[HSE06 hybrid DFT] BaMg2Bi2 (P-3m1): calculated energy gap = 1.12 eV
[r2SCAN+rVV10] ordered Hg0.25Zn0.75Te(102) slab (No. 121): surface formation energy = 0.39 J/m^2
[HSE06 hybrid DFT] zircon-type ScPO4 (I41/amd): calculated minimum direct band gap = 6.99 eV
[RPBE] Hf2MnIr (No. 225), compare: mixture: V_RPBE = 17.05 Å3/atom, energy of formation E_f at the RPBE level = -0.605 eV per atom
[HSEsol] Ca2OS (No. 166): net magnetic moment μ = 0.00 μB/atom
[rev-vdW-DF2] Ga4O5F2 (C2/m): shear modulus G = 54 GPa, Young's modulus = 140 GPa
[HSE06 hybrid DFT] K16Mg15AlTe16SCl15 (No. 1): calculated energy gap = 3.59 eV
[r2SCAN meta-GGA] Ta3Fe4AlSb2 (P3m1): volumetric mass density = 11.17 g/cc, formation energy with respect to competing phases = 75 meV atom⁻¹, atomization energy per atom = 5.25 eV per atom
[r2SCAN meta-GGA] Ni3Ge2 (R-3m): volumetric mass density = 8.24 g/cc, formation energy with respect to competing phases = 6 meV atom⁻¹, atomization energy per atom = 4.61 eV per atom, Fermi-level density of states = 0.60 per eV per atom
[r2SCAN meta-GGA] K2Dy4Cu4S9 (C2/m), (100) surface: surface formation energy = 0.55 J/m^2
[r2SCAN meta-GGA] Ta2Te2O11 (No. 15): shear modulus G = 98 GPa, Young's modulus = 232 GPa
[r2SCAN meta-GGA] Mo4NiGe3(001) slab (No. 140), spin-restricted: workfunction = 4.47 eV
[r2SCAN meta-GGA] ScRu2Sn (No. 225): net magnetic moment μ = 0.00 μB/atom
[HSE06+D3] PbInF7 (No. 59): net magnetic moment μ = 0.00 μB/atom
[r2SCAN with the RPA's correction] ZnAl2O4 spinel, V_O[0] center: oxygen vacancy energy E_vac with the random-phase approximation (RPA) correction = 6.48 eV
[r2SCAN meta-GGA] Ba2Ta7O9S (No. 99): shear modulus G = 92 GPa, Young's modulus = 228 GPa
[a learned potential (on structures that it relaxed and DFT didn't)] Sm9Fe8Ge12O48 (No. 5), ion: Cu, by: interstitial, directions: 1: MLIP migration barrier of interstitial Cu along the lowest-energy path = 2.35 eV
[HSE06 hybrid DFT] Ca3WO6 (No. 14): calculated energy gap = 4.71 eV; vs experiment: band gap = 3.6 eV (powder, diffuse reflectance)
[rev-vdW-DF2] Bi2TeS2 (No. 160): volumetric mass density = 7.04 g/cc, formation energy with respect to competing phases = 12 meV atom⁻¹
[r2SCAN meta-GGA] Ta2ReFeAl2 (Cmcm) (remark: the magnetic order is undecided): largest atom-resolved magnetic moment = 2.25 μB, magnetization = 0.25 T, abs((N_↑ − N_↓)/(N_↑ + N_↓)) at E_F = 1 %, FM stabilisation energy against the most favourable competing order = 0.0 meV per magnetic atom
[r2SCAN meta-GGA] Zr6CuAu2(133) slab (No. 69): workfunction = 3.88 eV
[r2SCAN+rVV10] InSbO4 (No. 109): shear modulus G = 69 GPa, Young's modulus = 186 GPa
[r2SCAN meta-GGA] β-NaGaO2(010) slab: surface formation energy = 1.25 J/m^2
[r2SCAN meta-GGA] Mg4Ti15ReN20 (No. 83): bulk modulus = 278 GPa
[RPBE] Ag2Te2S(001) slab (No. 12) (remark: relaxed again to a c axis 28% longer than its try's): E_ads(O) from RPBE = 1.76 eV
[HSE06 hybrid DFT] LaBO3 (No. 11): calculated minimum direct band gap = 5.40 eV
[r2SCAN meta-GGA] NbRh3Pd2 (No. 164): formation energy from the elements = -0.37 eV per atom
[r2SCAN meta-GGA] Ca3ZnSi2 (No. 62): net magnetic moment μ = 0.00 μB/atom
[r2SCAN meta-GGA] Ru2Pt (No. 166): shear modulus G = 132 GPa, Young's modulus = 347 GPa
[BEEF-vdW, on RPBE's structures] Sc2SiTe(10-14) slab (No. 166): ΔE_ads of O* (DFT, BEEF-vdW) = -1.55 eV
[r2SCAN+U] K2TiCl4 (No. 15): formation energy from the elements = -2.08 eV per atom
[r2SCAN meta-GGA] Be2InNb6O11 (No. 164): net magnetic moment μ = 0.00 μB/atom